| formula | symmetry | system | theory | remark | result | experiment |
|---|---|---|---|---|---|---|
| Ga$_{2}$NSb | Pmc2$_{1}$ | ε_[100] = -2.4%, uniaxial | r2SCAN+SOC | - | density of electronic states g(E) within roughly 0.2 eV on either side of the Fermi level 0.199 states/eV per atom | - |
| hexagonal BaBr$_{2}$ | - | +3% [1-100] uniaxial strain, lateral dimensions fixed | hybrid DFT (HSE06) | - | computed minimum direct energy gap 4.942 eV | - |
| Na$_{2}$Mg$_{2}$SbBi | P4mm | - | DFT (r2SCAN) | - | isotropic average of the lattice thermal conductivity tensor at room temperature 2.026 W m⁻¹ K⁻¹; phonon thermal conductivity perpendicular to the c-axis at room temperature 2.464 W m⁻¹ K⁻¹; lattice thermal conductivity parallel to c (300 K) 1.148 W m⁻¹ K⁻¹; mean κ$_{lat}$ of the monoisotopic crystal at room temperature 2.076 W m⁻¹ K⁻¹ | - |
| Cu$_{2}$BaBP | I4mm | - | DFT-PBEsol | - | ρ$_{0}$ × λ (∥ c) 33.49 10⁻¹⁶ Ω m² | - |
| In$_{3}$N$_{2}$ | C2/m | - | rVV10 | - | mean atomic volume 16 A^3/atom | - |
| TiAg$_{2}$BaF$_{8}$ | P2/m | - | PBEsol+U | - | computed E$_{g}$ 2.0 eV | - |
| Ni4Ga4SiGe | C2/m | - | DFT-PBEsol | - | ΔH$_{f}$ -0.4 eV atom⁻¹ | - |
| Sn$_{2}$ZrSc$_{3}$ | P-4m2 | - | vdW-DF3-opt1 | - | density of electronic states g(E) within roughly 0.2 eV on either side of the Fermi level 0.819 states/eV per atom | - |
| CaBa$_{3}$Se$_{4}$ | Cmmm | - | DFT (LDA) | - | θ$_{D}$ from elastic constants 237.2 K | - |
| ZnAuAgCl$_{4}$ | I-4 | - | TM | doubtful: it relaxed to a cell whose proportions differ from the given one's by over 8% | ΔH$_{f}$ -0.5 eV atom⁻¹ | - |
| TaNbMo2 | F-43m | - | hybrid DFT (HSE06) | - | density of electronic states g(E) within roughly 0.2 eV on either side of the Fermi level 0.668 states/eV per atom; mean Fermi speed 7.116 10⁵ m/s | - |
| AgGaTe2 | I-42d | +1.2% shear strain between [100] and [001] | PET-OMAD-S+D3(BJ) (machine-learned potential) | - | frequency of the lowest Γ-point optical mode (negative values denote imaginary frequencies) 26.85 cm^-1 | - |
| In$_{2}$ScN$_{3}$ | P-3m1 | (0001) plane strained biaxially by -0.75% | r2SCAN+rVV10 | - | mean atomic volume 12 A^3/atom | - |
| Mg2ScTaO6 | R3 | +0.75% biaxial strain in the (0001) plane | HSE06+BSE | - | binding energy E$_{b}$ of the lowest-energy direct exciton 1.083 eV; photon energy of the first optically allowed exciton resonance 5.139 eV; refractive index n at 589 nm with electron-hole interaction 2.123 | - |
| CdO | Fm-3m | (001) plane strained biaxially by -0.8% | DFT (r2SCAN) | - | mean atomic volume 13 A^3/atom | unstrained CdO (Fm-3m): volume = 12.94 Å³/atom (diffraction) |
| Ni$_{2}$PdCo | P4/mmm | - | hybrid DFT (HSE06) | doubtful: it relaxed to a cell whose proportions differ from the given one's by over 8% | compression modulus 147 GPa | - |